DFT results

BaCsBr3 (#63)
functional: HSEsol
enthalpy of formation: -2.23 eV/atom

NaLuTe2 (P63/mmc)
functional: r2SCAN
volume per atom: 31.4 Å³ per atom

Hg4MgTbLi (#129)
functional: r2SCAN
remark: 4f moments left out
magnetic moment: 0.00 Bohr magnetons per atom

V8Li2O5N5 (#187)
functional: the learned potential PET-OMATPES, at its own relaxed structure and not DFT's
volume V from ML-potential-only geometry optimization: 8.39 Å³ per atom
MLIP formation energy of the MLIP-relaxed structure: -1.882 eV/atom
ΔE_hull from MLFF-only structural relaxation: 34 meV per atom

tetragonal LaOF (P4/nmm)
functional: HSE06
enthalpy of formation: -3.92 eV/atom
expt.: LaOF (R-3m): formation enthalpy = -1211 kJ/mol (powder, 298 K, oxide melt drop solution calorimetry)

Os4Be2Si3 (Cmmm)
functional: r2SCAN
magnetic moment: 0.00 Bohr magnetons per atom

Fe4Sb3S5 (#1)
functional: PBE
volume per atom: 16.2 Å³ per atom

Pd2Co5Lu12 (#44)
functional: r2SCAN
volume per atom: 21.5 Å³ per atom

In3Ho5 (#55)
functional: r2SCAN
volume per atom: 27.7 Å³ per atom

Ga2Tb (#191)
functional: r2SCAN
volume per atom: 20.8 Å³ per atom
expt.: volume = 20.25 Å³/atom (diffraction)

Li2WO4 (Fd-3m), gap: HSE06, wavelength: 589, thickness: 500
functional: r2SCAN
calculated EP at the smallest direct gap: 1.93 eV

La2LuFeO6 (Cmc21), neutral O vacancy
functional: r2SCAN
formation energy of a vacancy of the most electronegative species: 4.68 eV
total magnetic moment difference (cell with one vacancy minus perfect cell): -2 Bohr magnetons